Simulation summary

Within hybrid DFT (HSE06), VSbO5 in P2_1/c is found to have a calculated smallest direct band-gap energy Eg,dir of 2.58 eV and a calculated band gap including spin-orbit coupling of 2.59 eV. Within hybrid DFT (HSE06), BeB12H12 in I4/mcm is found to have a calculated smallest direct band-gap energy Eg,dir of 6.73 eV. RbB4CN3 in P6_3/mmc was studied in hybrid DFT (HSE06), where its calculated smallest direct band-gap energy Eg,dir equals 2.31 eV and its calculated band gap including spin-orbit coupling equals 2.31 eV. Within hybrid DFT (HSE06), ordered Ge0.125Si0.875 in P-43m is found to have a calculated smallest direct band-gap energy Eg,dir of 0.96 eV and a calculated band gap including spin-orbit coupling of 0.93 eV. Within hybrid DFT (HSE06), GaAlAs2O8 in P-1 is found to have a calculated smallest direct band-gap energy Eg,dir of 3.61 eV and a calculated band gap including spin-orbit coupling of 3.61 eV. SrCaU2O8 in P2/m was studied in hybrid DFT (HSE06), where its calculated smallest direct band-gap energy Eg,dir equals 3.66 eV. Cs2BeI4 in C2/m was studied in hybrid DFT (HSE06), where its calculated smallest direct band-gap energy Eg,dir equals 4.65 eV. YThO3I in P-3m1 was studied in hybrid DFT (HSE06), where its calculated smallest direct band-gap energy Eg,dir equals 3.78 eV and its calculated band gap including spin-orbit coupling equals 3.27 eV. Within hybrid DFT (HSE06), Ba3PO2N2H in P2_1/c is found to have a calculated smallest direct band-gap energy Eg,dir of 3.69 eV and a calculated band gap including spin-orbit coupling of 3.67 eV. Within r²SCAN+rVV10, LiBaInS3 in Imm2 is found to have a calculated smallest direct band-gap energy Eg,dir of 1.94 eV. MgGeV2O8 in P-4 was studied in hybrid DFT (HSE06), where its calculated smallest direct band-gap energy Eg,dir equals 5.37 eV, its mass per unit volume equals 2.18 g/cc and its energy relative to competing phases equals 18 meV atom⁻¹. Rb2NaNbF6 in I4/mmm was studied in hybrid DFT (HSE06), where its calculated smallest direct band-gap energy Eg,dir equals 2.26 eV. Mg2Mn3O8 in P4_332 was studied in hybrid DFT (HSE06), where its calculated smallest direct band-gap energy Eg,dir equals 3.69 eV, its mass per unit volume equals 4.11 g/cc and its energy relative to competing phases equals 45 meV atom⁻¹. NaSiBO4 in Cc was studied in hybrid DFT (HSE06), where its calculated smallest direct band-gap energy Eg,dir equals 7.67 eV. Within hybrid DFT (HSE06), PbGa2S4 in Fddd is found to have a calculated smallest direct band-gap energy Eg,dir of 3.28 eV and a calculated band gap including spin-orbit coupling of 2.74 eV. Experiment gives PbGa2S4 (Fddd) a smallest direct gap of 2.91 eV (300 K, optical absorption) and a band gap of 2.38 eV (orthorhombic). Cd5Zn(OH)S5Cl in P2_1/m was studied in HSE06+D3, where its calculated smallest direct band-gap energy Eg,dir equals 2.52 eV, its calculated band gap including spin-orbit coupling equals 2.50 eV, its mass per unit volume equals 4.63 g/cc and its energy relative to competing phases equals 33 meV atom⁻¹. Within hybrid DFT (HSE06), RhTaO4 in Cmm2 is found to have a calculated smallest direct band-gap energy Eg,dir of 1.80 eV and a calculated band gap including spin-orbit coupling of 1.80 eV. Al3BO6 in Pnma was studied in hybrid DFT (HSE06), where its calculated smallest direct band-gap energy Eg,dir equals 7.78 eV, its mass per unit volume equals 3.79 g/cc and its energy relative to competing phases equals 28 meV atom⁻¹. Within hybrid DFT (HSE06), Li2UMo2O10 in P-1 is found to have a calculated smallest direct band-gap energy Eg,dir of 4.64 eV. Within hybrid DFT (HSE06), α-Na3PO4 is found to have a calculated smallest direct band-gap energy Eg,dir of 6.18 eV. Within hybrid DFT (HSE06), inverse spinel Mg2TiO4 in Imma is found to have a calculated smallest direct band-gap energy Eg,dir of 4.48 eV, a mass per unit volume of 3.57 g/cc and an energy relative to competing phases of 22 meV atom⁻¹. In the lab, Mg2TiO4 (Fd-3m) shows a density of 3.52 g/cm³ (293 K). PtBr2F2 in Cmmm was studied in hybrid DFT (HSE06), where its calculated smallest direct band-gap energy Eg,dir equals 1.86 eV and its calculated band gap including spin-orbit coupling equals 1.49 eV. SrSiP2 in I-42d was studied in hybrid DFT (HSE06), where its calculated smallest direct band-gap energy Eg,dir equals 1.93 eV and its calculated band gap including spin-orbit coupling equals 1.93 eV. pyrochlore Ho2Hf2O7 was studied in hybrid DFT (HSE06) (remark: 4f levels left out), where its calculated smallest direct band-gap energy Eg,dir equals 4.55 eV.